Crystal; Symmetry; Case; Theory; Volume per atom [Å³/atom]; measured
AuZn2AlTe4; #121; -; r2SCAN; 29.3; -
nickel monogermanide; #129; -4.5% isotropic strain within the (110) plane; HISS; 11.8; unstrained NiGe (Pnma): volume = 13.40 Å³/atom (diffraction)
AuInTe2; #122; -; PBEsol; 32.6; -
cubic titanium trialuminide; -; -; WC; 15.5; -
ordered Sn0.1Ge0.3Si0.6; #119; ε_[110] = -1%, uniaxial; LDA; 21.3; -
ordered Zr0.5Ti0.5WSi; #99; -; HSE06; 16.3; -
FrLiHgS2; #119; -; MS-B86bl; 27.8; -
ordered Sn0.5Ge0.5S0.5Se0.5; #160; under 1.5 GPa; MACE-MPA-0 (machine-learned potential); 23.2; -
Hf2ZrCN2; #139; -; PET-OMAD-S (machine-learned potential); 11.8; -
LaGa2Al2; #139; -; vdW-DF3-opt2; 20.2; -
PbSi6C7; #160; -; r2SCAN; 11.3; -
Ag2TlBSe4; #82; -; PBEsol; 23.3; -
barium tetrathiophosphate; #166; -; r2SCAN; 25.6; -
HfMoTi2S8; #156; -; rVV10; 20.0; -
ordered Ga0.75Al0.25P0.25As0.75; #160; under 6 GPa; GFN1-xTB (tight binding); 21.3; -
RuRh3; P4/mmm; -; r2SCAN; 13.7; -